compound & space group & system & functional & remark & result & experimental value \\
\hline
PtTiS$_{4}$ & #12 & at 3 gigapascals & HSE06 hybrid DFT & - & calculated E$_{g}$ 0.0 eV & - \\
TiSi$_{5}$C$_{6}$ & #146 & - & rev-vdW-DF2 & - & electron effective mass 0.68 m0 & - \\
Hf$_{3}$SnO$_{8}$ & #71 & cell parameters taken from SnGe$_{3}$O$_{8}$ & GGA-PBE & - & hole effective mass m$_{h}$* harmonically averaged over directions 1.752 m0 & - \\
CaAl2Ge2 & P-3m1 & +0.8% uniaxial strain along [0001] & GGA-PBE & - & density of states within about 0.2 eV of the Fermi energy 0.106 states/eV per atom; total energy per atom referenced to zero strain 0.311 meV atom⁻¹; uniaxial normal stress (compression negative) 0.653 GPa & - \\
NbW3S7Se & Pm & +1% biaxial strain in the (001) plane & GFN1-xTB (tight binding) & - & volume 17 Å^3/atom & - \\
SnSiO4 & P2 & at 3 GPa & GGA-PBEsol & - & longest O–X distance (X = first-shell neighbor) 1.939 angstrom; relative volume change -18.15 % & - \\
zinc-blende InN & - & under uniaxial strain of +3% in the [110] direction & GGA-PBEsol & without LO-TO splitting & highest phonon wavenumber at q = 0 (without LO–TO splitting) 453 cm⁻¹ & InN (F-43m): highest zone-centre phonon 457 cm⁻¹ (film, Raman scattering) \\
AlGa$_{5}$Sb$_{6}$ & #156 & biaxially strained by -1.5% in the (11$\bar{2}$0) plane & PET-OMAD-S+D3(BJ) (machine-learned potential) & - & total energy per atom referenced to zero strain 4.006 meV atom⁻¹; average in-plane normal stress (+ tensile, − compressive) -1.572 GPa & - \\
Ni$_{3}$RbCs$_{2}$F$_{9}$ & #194 & - & r2SCAN meta-GGA & - & magnetization M 0.0 μB/atom & - \\
Pt4PbBi2Sb & Pmm2 & - & SevenNet-l3i5 (machine-learned potential) & - & lowest optical phonon frequency at Γ (imaginary shown as negative) 29.84 cm⁻¹ & - \\
TaMo2 & P-3m1 & - & EAM (force field) & - & volume 16 Å^3/atom & - \\
HgV$_{7}$O$_{12}$ & #12 & - & PBE+U & - & a-axis lattice constant 10.44 angstrom; b-axis length 7.646 angstrom; lattice constant c 7.543 angstrom; β (conventional cell) 133.7 deg & - \\
Ti$_{2}$PbSrO$_{6}$ & #107 & - & GGA-PBEsol & - & calculated E$_{g}$ 2.0 eV & Pb0.5Sr0.5TiO3 (alloy): optical gap 3.55 eV (film) \\
NbVCP & #187 & biaxially strained by -0.8% in the (10$\bar{1}$0) plane & PET-MAD-S 1.6 (machine-learned potential) & - & total energy per atom referenced to zero strain 2.337 meV atom⁻¹; average in-plane normal stress (+ tensile, − compressive) -3.671 GPa & - \\
Ni2InSb & Fm-3m & at 8 GPa & GGA-PBE & - & volume 16 Å^3/atom & - \\
orthorhombic perovskite TiBaO$_{3}$ & - & at 9 gigapascals & SevenNet-l3i5+D3(BJ) (machine-learned potential) & - & volume 12 Å^3/atom & TiBaO3 (Amm2) at ambient pressure: volume 12.87 Å³/atom (diffraction) \\
Ga$_{2}$AlAs$_{3}$ & #156 & - & PET-OMAD-S (machine-learned potential) & - & heat of formation -0.3 eV/atom & - \\
CsCl-type LiAg & Pm-3m & - & AM05 & - & density of states within about 0.2 eV of the Fermi energy 0.295 states/eV per atom; average Fermi velocity 10.17 10⁵ m/s; G$_{H}$ 13.33 GPa; E$_{Hill}$ 36.54 GPa; stiffness matrix element C11 49.83 GPa; stiffness matrix element C12 45.79 GPa & - \\
La2ScAlO6 & P4/mmm & at 6 GPa & r2SCAN meta-GGA & - & hole effective mass m$_{h}$* harmonically averaged over directions 0.754 m0 & - \\
B2 CoFe & Pm-3m & +1% uniaxial strain along [111] & GGA-PBEsol & - & volume 11 Å^3/atom & unstrained CoFe (Pm-3m): volume 11.66 Å³/atom (diffraction) \\
In$_{4}$NPAs$_{2}$ & #8 & biaxially strained by +1.6% in the (001) plane & GGA-PBEsol & - & longest As–X distance (X = first-shell neighbor) 2.682 angstrom; relative change in the (001) interplanar spacing -1.765 % & - \\
Al$_{2}$SbBr & #187 & - & rev-vdW-DF2 & - & density of states within about 0.2 eV of the Fermi energy 0.224 states/eV per atom & - \\
Ba2ScTaO6 & P4/mmm & - & HSE06 hybrid DFT & - & calculated E$_{g}$ 2.4 eV & Ba2ScTaO6 (Fm-3m): band gap 4.66 eV (powder, diffuse reflectance) \\
Ge$_{2}$C & #156 & - & GFN1-xTB (tight binding) & - & volume 16 Å^3/atom & - \\
PdAg2Cu3Sn2 & Pm & -2.4% uniaxial strain along [100] & GGA-PBE & - & volume 16 Å^3/atom & - \\
GeSiN$_{2}$O & #1 & P1 ordering, 71% unlike pairs & GGA-PBE & doubtful: it includes the strain energy of another functional's geometry & energy difference ΔE with respect to the Cm ordered configuration -2.263 meV atom⁻¹ & - \\
NaVSe2 & R-3m & - & PET-OMat-S (machine-learned potential) & - & heat of formation -0.9 eV/atom & - \\
Hf2Y & R-3m & - & RPBE & doubtful: it includes the strain energy of another functional's geometry & heat of formation 0.2 eV/atom & - \\
simple cubic Sn & - & - & DFT-LDA & - & volume 27 Å^3/atom & Sn (I41/amd): volume 27.06 Å³/atom (298 K, diffraction) \\
wurtzite MgO & - & [11$\bar{2}$0]–[1$\bar{1}$00] shear strain: +4.5% & HSE06@PBE & - & calculated E$_{g}$ 5.1 eV & unstrained MgO (Fm-3m): band gap 7.77 eV \\
Cr$_{4}$Na$_{4}$PAs$_{3}$ & #25 & +2.4% uniaxial deformation along [001], cell otherwise fixed & GGA-PBEsol & - & density of states within about 0.4 eV of the Fermi energy 0.541 states/eV per atom; spin polarisation near the Fermi level -10.70 %; largest on-site spin moment 2.061 Bohr magnetons; total energy per atom referenced to zero strain 2.208 meV atom⁻¹; uniaxial normal stress (compression negative) 1.408 GPa & - \\
CaHBr & P4/nmm & -1% biaxial strain in the (001) plane & PBE+D3(BJ) & - & a-axis lattice constant 3.786 angstrom; lattice constant c 7.921 angstrom; theoretical density 3.539 g/cc; average nearest-neighbour interatomic distance 2.521 angstrom; minimum first-shell distance around Ca 2.287 angstrom; longest Ca–X distance (X = first-shell neighbor) 2.287 angstrom & unstrained CaHBr (P4/nmm): a = 3.871 Å (powder, Guinier X-ray diffraction); unstrained CaHBr (PbClF type, P4/nmm): density 3.38 g/cm³ (298 K) \\